{"formula": "Zr4GaSi", "sg": "#97", "xc": "PET-OMAD-S (machine-learned potential)", "c44 [GPa]": 81.53, "Poisson's ratio νH in the Hill approximation": 0.255, "isotropic aggregate VP [km s⁻¹]": 5.364, "polycrystalline transverse sound velocity [km s⁻¹]": 3.078, "elastic-constant Debye temperature TD [K]": 379.7}
{"formula": "ZnAt2", "sg": "#122", "xc": "PET-MAD-S 1.6 (machine-learned potential)", "remark": "doubtful: it relaxed to a cell whose proportions differ from the given one's by over 8%", "c44 [GPa]": 10.88, "Poisson's ratio νH in the Hill approximation": 0.276, "isotropic aggregate VP [km s⁻¹]": 1.790, "polycrystalline transverse sound velocity [km s⁻¹]": 0.996, "elastic-constant Debye temperature TD [K]": 96.93}
{"formula": "RuSn4", "sg": "#152", "xc": "PET-OMat-S (machine-learned potential)", "c44 [GPa]": 35.11, "Poisson's ratio νH in the Hill approximation": 0.317, "isotropic aggregate VP [km s⁻¹]": 3.772, "polycrystalline transverse sound velocity [km s⁻¹]": 1.953, "elastic-constant Debye temperature TD [K]": 226.2}
{"formula": "Ta7Pd6", "sg": "#166", "xc": "EAM (force field)", "c44 [GPa]": 26.86, "Poisson's ratio νH in the Hill approximation": 0.400, "isotropic aggregate VP [km s⁻¹]": 4.219, "polycrystalline transverse sound velocity [km s⁻¹]": 1.722, "elastic-constant Debye temperature TD [K]": 223.8}
{"formula": "WCo4Pt", "sg": "F-43m", "xc": "PBEsol", "c44 [GPa]": 137.9, "largest local magnetic moment (spin contribution) [μ_B]": 0.704, "Poisson's ratio νH in the Hill approximation": 0.294, "isotropic aggregate VP [km s⁻¹]": 5.655, "polycrystalline transverse sound velocity [km s⁻¹]": 3.055, "elastic-constant Debye temperature TD [K]": 448.7}
{"formula": "RuPt8", "sg": "#139", "xc": "MACE-MPA-0 (machine-learned potential)", "c44 [GPa]": 95.03, "Poisson's ratio νH in the Hill approximation": 0.370, "isotropic aggregate VP [km s⁻¹]": 4.221, "polycrystalline transverse sound velocity [km s⁻¹]": 1.917, "elastic-constant Debye temperature TD [K]": 258.3}
{"formula": "Hg2Mn6S7Se", "sg": "P3m1", "xc": "MACE-MPA-0 (machine-learned potential)", "remark": "not the ground state", "c44 [GPa]": 11.17, "Poisson's ratio νH in the Hill approximation": 0.367, "isotropic aggregate VP [km s⁻¹]": 3.606, "polycrystalline transverse sound velocity [km s⁻¹]": 1.653, "elastic-constant Debye temperature TD [K]": 191.3}
{"formula": "La3Mg4Lu", "sg": "P4/mmm", "xc": "SevenNet-l3i5 (machine-learned potential)", "c44 [GPa]": 21.73, "Poisson's ratio νH in the Hill approximation": 0.374}
{"formula": "La4GeTeSe2", "sg": "#139", "xc": "SevenNet-0 (machine-learned potential)", "c44 [GPa]": 7.85, "Poisson's ratio νH in the Hill approximation": 0.359, "isotropic aggregate VP [km s⁻¹]": 3.673, "polycrystalline transverse sound velocity [km s⁻¹]": 1.721, "elastic-constant Debye temperature TD [K]": 184.6}
{"formula": "MgCu2TiTe4", "sg": "#121", "xc": "PET-OMat-S+D3(BJ) (machine-learned potential)", "c44 [GPa]": 11.30, "Poisson's ratio νH in the Hill approximation": 0.414, "isotropic aggregate VP [km s⁻¹]": 3.549, "polycrystalline transverse sound velocity [km s⁻¹]": 1.361, "elastic-constant Debye temperature TD [K]": 151.4}
{"formula": "Ta3Nb2MoC6", "sg": "#156", "xc": "PET-OMat-S (machine-learned potential)", "c44 [GPa]": 205.6, "Poisson's ratio νH in the Hill approximation": 0.265, "isotropic aggregate VP [km s⁻¹]": 6.913, "polycrystalline transverse sound velocity [km s⁻¹]": 3.909, "elastic-constant Debye temperature TD [K]": 579.0}
{"formula": "Mo3Ir2NiSi3", "sg": "P3m1", "case": "on the lattice of Mo3Co2NiSi3", "xc": "PET-OMat-S (machine-learned potential)", "c44 [GPa]": 59.50, "Poisson's ratio νH in the Hill approximation": 0.456}
{"formula": "AgInSn", "sg": "#216", "xc": "PBEsol", "c44 [GPa]": 14.62, "Poisson's ratio νH in the Hill approximation": 0.400, "isotropic aggregate VP [km s⁻¹]": 3.249, "polycrystalline transverse sound velocity [km s⁻¹]": 1.327, "elastic-constant Debye temperature TD [K]": 154.9}
{"formula": "CuPtNiGa", "sg": "#129", "xc": "MACE-MPA-0 (machine-learned potential)", "c44 [GPa]": 85.11, "Poisson's ratio νH in the Hill approximation": 0.357, "isotropic aggregate VP [km s⁻¹]": 4.462, "polycrystalline transverse sound velocity [km s⁻¹]": 2.104, "elastic-constant Debye temperature TD [K]": 298.8}
{"formula": "Heusler ZrPd2In", "xc": "r2SCAN", "c44 [GPa]": 62.59, "Poisson's ratio νH in the Hill approximation": 0.385, "isotropic aggregate VP [km s⁻¹]": 4.564, "polycrystalline transverse sound velocity [km s⁻¹]": 1.971, "elastic-constant Debye temperature TD [K]": 253.8, "expt.": "Debye temperature 236 K (Heusler, ceramic, calorimetric, specific heat)"}
{"formula": "Sr6CSCl6", "sg": "#123", "xc": "PBEsol", "c44 [GPa]": 14.04, "Poisson's ratio νH in the Hill approximation": 0.260, "isotropic aggregate VP [km s⁻¹]": 4.550, "polycrystalline transverse sound velocity [km s⁻¹]": 2.592, "elastic-constant Debye temperature TD [K]": 281.5}
{"formula": "Sc3Pd2Ga4", "sg": "P-6", "xc": "PET-OMAD-S (machine-learned potential)", "c44 [GPa]": 71.79, "Poisson's ratio νH in the Hill approximation": 0.316, "isotropic aggregate VP [km s⁻¹]": 4.793, "polycrystalline transverse sound velocity [km s⁻¹]": 2.486, "elastic-constant Debye temperature TD [K]": 322.1}
{"formula": "Cd5ZnSe4Te2", "sg": "#156", "xc": "PBEsol", "c44 [GPa]": 12.49, "Poisson's ratio νH in the Hill approximation": 0.364, "isotropic aggregate VP [km s⁻¹]": 3.449, "polycrystalline transverse sound velocity [km s⁻¹]": 1.595, "elastic-constant Debye temperature TD [K]": 173.7}
{"formula": "Ba2Au3Sn4As", "sg": "#115", "xc": "PET-MAD-S 1.6 (machine-learned potential)", "c44 [GPa]": 23.88, "Poisson's ratio νH in the Hill approximation": 0.354, "isotropic aggregate VP [km s⁻¹]": 3.084, "polycrystalline transverse sound velocity [km s⁻¹]": 1.464, "elastic-constant Debye temperature TD [K]": 163.9}
{"formula": "MnAl2", "sg": "#123", "xc": "PET-OMat-S (machine-learned potential)", "c44 [GPa]": 65.21, "Poisson's ratio νH in the Hill approximation": 0.210, "isotropic aggregate VP [km s⁻¹]": 7.043, "polycrystalline transverse sound velocity [km s⁻¹]": 4.265, "elastic-constant Debye temperature TD [K]": 556.9}
{"formula": "Hf5Sb4", "sg": "I4/m", "xc": "MACE-MPA-0 (machine-learned potential)", "c44 [GPa]": 36.01, "Poisson's ratio νH in the Hill approximation": 0.231, "isotropic aggregate VP [km s⁻¹]": 2.876, "polycrystalline transverse sound velocity [km s⁻¹]": 1.701, "elastic-constant Debye temperature TD [K]": 191.4}
{"formula": "In5GaP6", "sg": "#156", "xc": "GFN1-xTB (tight binding)", "c44 [GPa]": 21.74, "Poisson's ratio νH in the Hill approximation": 0.326, "empirically predicted hardness HV [GPa]": 4.087, "isotropic aggregate VP [km s⁻¹]": 4.855, "polycrystalline transverse sound velocity [km s⁻¹]": 2.466, "elastic-constant Debye temperature TD [K]": 278.5}
{"formula": "Ru4AgPt3Al8", "sg": "#139", "xc": "PET-OMat-S (machine-learned potential)", "c44 [GPa]": 103.5, "Poisson's ratio νH in the Hill approximation": 0.284, "isotropic aggregate VP [km s⁻¹]": 5.576, "polycrystalline transverse sound velocity [km s⁻¹]": 3.064, "elastic-constant Debye temperature TD [K]": 420.9}
{"formula": "Mo3Ta5", "sg": "#123", "xc": "PET-OMat-S (machine-learned potential)", "c44 [GPa]": 40.83, "Poisson's ratio νH in the Hill approximation": 0.380, "isotropic aggregate VP [km s⁻¹]": 4.458, "polycrystalline transverse sound velocity [km s⁻¹]": 1.963, "elastic-constant Debye temperature TD [K]": 255.7}
{"formula": "Ru5Mo3", "sg": "P4/mmm", "xc": "SevenNet-l3i5 (machine-learned potential)", "remark": "doubtful: the cell is unstable against strain in DFT", "c44 [GPa]": 123.4, "Poisson's ratio νH in the Hill approximation": 0.379}
{"formula": "LaTiNi2Ge2", "sg": "#164", "xc": "PET-OMat-S (machine-learned potential)", "c44 [GPa]": 50.44, "Poisson's ratio νH in the Hill approximation": 0.282, "isotropic aggregate VP [km s⁻¹]": 4.995, "polycrystalline transverse sound velocity [km s⁻¹]": 2.754, "elastic-constant Debye temperature TD [K]": 351.8}
{"formula": "CrTeO6", "sg": "P4/mmm", "xc": "CHGNet 0.3.0 (machine-learned potential)", "c44 [GPa]": 39.94, "Poisson's ratio νH in the Hill approximation": 0.247, "isotropic aggregate VP [km s⁻¹]": 7.551, "polycrystalline transverse sound velocity [km s⁻¹]": 4.375, "elastic-constant Debye temperature TD [K]": 608.2}
{"formula": "Sc3NiZn2", "sg": "P4/mmm", "xc": "PET-OMat-S (machine-learned potential)", "c44 [GPa]": 49.19, "Poisson's ratio νH in the Hill approximation": 0.291, "isotropic aggregate VP [km s⁻¹]": 5.119, "polycrystalline transverse sound velocity [km s⁻¹]": 2.778, "elastic-constant Debye temperature TD [K]": 353.5}
{"formula": "Ba3AlO4F", "sg": "#140", "xc": "SevenNet-l3i5 (machine-learned potential)", "c44 [GPa]": 40.08, "Poisson's ratio νH in the Hill approximation": 0.299, "isotropic aggregate VP [km s⁻¹]": 4.718, "polycrystalline transverse sound velocity [km s⁻¹]": 2.525, "elastic-constant Debye temperature TD [K]": 324.1}
{"formula": "MgSn3N4", "sg": "#139", "xc": "MACE-MPA-0 (machine-learned potential)", "c44 [GPa]": 54.88, "Poisson's ratio νH in the Hill approximation": 0.319, "isotropic aggregate VP [km s⁻¹]": 5.401, "polycrystalline transverse sound velocity [km s⁻¹]": 2.785, "elastic-constant Debye temperature TD [K]": 392.3}
{"formula": "Ta2Mo5", "sg": "#166", "xc": "PET-OMat-S (machine-learned potential)", "c44 [GPa]": 113.2, "Poisson's ratio νH in the Hill approximation": 0.320, "isotropic aggregate VP [km s⁻¹]": 5.488, "polycrystalline transverse sound velocity [km s⁻¹]": 2.824, "elastic-constant Debye temperature TD [K]": 370.6}
{"formula": "SrAg4Zn", "sg": "P-6m2", "xc": "HISS", "c44 [GPa]": 23.26, "Poisson's ratio νH in the Hill approximation": 0.308, "isotropic aggregate VP [km s⁻¹]": 3.557, "polycrystalline transverse sound velocity [km s⁻¹]": 1.875, "elastic-constant Debye temperature TD [K]": 223.3}